Calculated properties

Formula; Symmetry; Functional; Remark; Result; expt.
auricupride (Cu3Au); -; BLYP; -; "effective isotropic shear modulus μ 29.3 GPa; Young's modulus (isotropic average) 80.9 GPa; Poisson's ratio of a randomly oriented polycrystal 0.380; second-order elastic constant C11 138 GPa; second-order elastic constant C12 100 GPa; second-order elastic constant C13 100 GPa"; "C11 190.7 GPa (fcc, single crystal, ordered), C12 135 GPa (L1_2, single crystal, 298 K); Cu3Au (fcc, Fm-3m): Young's modulus 114.74 GPa (polycrystal)"
half-Heusler HfPdSn; F-43m; RPBE; -; V/N 22.0 A^3/atom; volume 20.83 Å³/atom (diffraction)
CePt2; Fd-3m, #227; DFT (LDA); -; net magnetic moment μ 0.17 μ_B/atom; -
Sr2(VO)3(SeO3)5; Pnma, #62; r2SCAN+rVV10; in its own antiferromagnetic order; net magnetic moment μ 0.00 μ_B/atom; -